{"compound": "Gd5N", "space_group": "R-3m", "method": "r2SCAN+rVV10", "bulk modulus B0 [GPa]": 47}
{"compound": "Li3Ni4Sn2", "space_group": "P-3m1", "method": "r2SCAN", "bulk modulus B0 [GPa]": 97}
{"compound": "CaKI3", "space_group": "Cmcm", "method": "r2SCAN", "bulk modulus B0 [GPa]": 17}
{"compound": "ZrCu5Al7", "space_group": "Imm2", "method": "r2SCAN", "bulk modulus B0 [GPa]": 131}
{"compound": "half-Heusler SnNiTh", "method": "r2SCAN+rVV10", "bulk modulus B0 [GPa]": 109}
{"compound": "Rb12O3Br5", "space_group": "P-62m", "method": "r2SCAN+rVV10", "bulk modulus B0 [GPa]": 15}
{"compound": "AuScO2", "space_group": "P63/mmc", "method": "r2SCAN+U+rVV10", "bulk modulus B0 [GPa]": 155}
{"compound": "CuRu63", "space_group": "Fmm2", "method": "PBEsol", "bulk modulus B0 [GPa]": 345}
{"compound": "La5B4N9", "space_group": "Pbcm", "method": "r2SCAN", "bulk modulus B0 [GPa]": 133}
{"compound": "AgHf2N", "space_group": "P6_3/mmc", "method": "r2SCAN", "bulk modulus B0 [GPa]": 156}
{"compound": "Ra2VO4", "space_group": "I4/mmm", "method": "r2SCAN+U", "bulk modulus B0 [GPa]": 85}
{"compound": "Sc5Si2Te", "space_group": "I4/mcm", "method": "r2SCAN+rVV10", "bulk modulus B0 [GPa]": 85}
{"compound": "CuCr2Se4", "space_group": "Fd-3m", "experimental value": "bulk modulus 82 GPa (powder, 300 K, diamond-cell X-ray diffraction in helium)", "method": "r2SCAN", "bulk modulus B0 [GPa]": 80}
{"compound": "FePrSi2", "space_group": "Cmcm", "method": "r2SCAN", "bulk modulus B0 [GPa]": 102}
{"compound": "Pb2Ca", "space_group": "I4_1/amd", "method": "r2SCAN+rVV10", "bulk modulus B0 [GPa]": 42}
{"compound": "Zr3MgN4", "space_group": "I4/mmm", "method": "r2SCAN", "bulk modulus B0 [GPa]": 240}